Calculated properties

## Co2PtCu2 (R-3m)
GGA-PBEsol results
volume: 12.0 Å³/atom

## MgCu2Cl6 (C2/m, #12)
r2SCAN+rVV10 results
volume: 21.0 Å³/atom

## Co2Sn3 (P-4c2, #116)
SevenNet-0 (machine-learned potential) results
remark: doubtful: it relaxed to a cell whose proportions differ from the given one's by over 8%
volume: 18.2 Å³/atom

## Na2ZnSnSe4 (Fmm2, #42)
SOGGA results
volume: 22.7 Å³/atom

## Nb2Pd3Pt3 (Pmmm, #47)
HSE06 results
volume: 15.3 Å³/atom

## zinc-blende HgTe
Stillinger-Weber (force field) results
volume: 33.7 Å³/atom
lab value: volume = 33.85 Å³/atom (diffraction)

## Ca3Ga3Sn2VO14 (P321, #150)
PET-OMAD-S+D3(BJ) (machine-learned potential) results
volume: 12.5 Å³/atom

## Nb8Mo6FeNi (Fmmm, #69), under an applied pressure of 6 GPa
r²SCAN results
volume: 15.7 Å³/atom

## rock-salt HfN, uniaxially strained by -1.2% along [111]
r²SCAN results
volume: 11.5 Å³/atom
lab value: unstrained HfN (Fm-3m): volume = 11.53 Å³/atom (diffraction)

## Ti5Nb (Amm2, #38)
GGA-PBEsol results
volume: 16.7 Å³/atom

## Li14Mn2O9 (P-3), +3% biaxial strain in the (0001) plane
GGA-PBEsol results
volume: 9.6 Å³/atom

## TiW2Al6 (C222), at 3 GPa
SOGGA results
volume: 15.1 Å³/atom

## YFeIn (C2/m, #12), under an applied pressure of 4 GPa
MACE-MPA-0 (machine-learned potential) results
volume: 20.6 Å³/atom

## RhNiPt2Al4 (Imm2, #44), uniaxially strained by -2.4% along [010]
r²SCAN results
volume: 13.5 Å³/atom

## MnFePtNi5 (Amm2, #38), uniaxially strained by +2% along [100]
PET-OMat-S (machine-learned potential) results
volume: 11.9 Å³/atom

## Al
LDA results
volume: 15.6 Å³/atom
lab value: volume = 16.60 Å³/atom (diffraction)